{"formula": "yttrium manganite", "sg": "No. 185", "xc": "PBE+D3", "remark": "in its own antiferromagnetic order", "total magnetic moment per atom [μB/atom]": 0.00, "lab value": "YMnO3 (hexagonal, P63cm): saturation moment per atom 0.04 μB (in a saturating field, average per Mn over oxygen-deficient strained film on Al2O3 with coexisting ferromagnetic and antiferromagnetic regions, SQUID magnetometry)"}
{"formula": "green phase BaSm₂CuO₅", "xc": "LDA", "remark": "in its own antiferromagnetic order; 4f moments left out", "total magnetic moment per atom [μB/atom]": 0.00}
{"formula": "GdAgGe", "sg": "No. 189", "xc": "BEEF-vdW", "total magnetic moment per atom [μB/atom]": 2.34}
{"formula": "cobalt titanate", "sg": "No. 148", "xc": "PBE+D3", "remark": "D3 may have made this false; in its own antiferromagnetic order", "total magnetic moment per atom [μB/atom]": 0.00}
{"formula": "URu₂Si₂", "sg": "No. 139", "xc": "r2SCAN+D3", "total magnetic moment per atom [μB/atom]": 0.46}
{"formula": "perovskite potassium nickel trifluoride", "xc": "optB86b-vdW", "remark": "in its own antiferromagnetic order", "total magnetic moment per atom [μB/atom]": 0.00}
{"formula": "Li₂EuGeS₄", "sg": "No. 121", "xc": "revPBE", "remark": "in its own antiferromagnetic order", "total magnetic moment per atom [μB/atom]": 0.00}
{"formula": "CsCl-type HoRh", "xc": "PBE", "remark": "4f moments left out", "total magnetic moment per atom [μB/atom]": 0.00}
{"formula": "Lu", "sg": "P63/mmc", "xc": "r2SCAN0", "total magnetic moment per atom [μB/atom]": 0.68}
{"formula": "NaFeO2", "sg": "Pna21", "xc": "AM05", "remark": "in its own antiferromagnetic order", "total magnetic moment per atom [μB/atom]": 0.00, "lab value": "NaFeO2 (R-3m): saturation moment per atom 1.25 μB (in a saturating field, pulsed-field magnetization to 25 T)"}
{"formula": "α-samarium", "xc": "r2SCAN+D3", "remark": "in its own antiferromagnetic order; 4f moments left out", "total magnetic moment per atom [μB/atom]": 0.00}
{"formula": "NiTa2O6", "sg": "P42/mnm", "xc": "LDA", "remark": "in its own antiferromagnetic order", "total magnetic moment per atom [μB/atom]": 0.00}
{"formula": "hexagonal Laves phase ScFe₂", "sg": "No. 194", "xc": "PBE0", "total magnetic moment per atom [μB/atom]": 1.31, "lab value": "net moment 0.773 μB/atom (at 4 K, from magnetisation isotherms, on a powder)"}
{"formula": "A15 Nb₃Au", "xc": "LDA", "total magnetic moment per atom [μB/atom]": 0.00}
{"formula": "Tl₂CeP₂S₇", "sg": "No. 14", "xc": "PBE", "total magnetic moment per atom [μB/atom]": 0.04}
{"formula": "Zr₂Ga", "sg": "No. 140", "xc": "optB86b-vdW", "total magnetic moment per atom [μB/atom]": 0.00}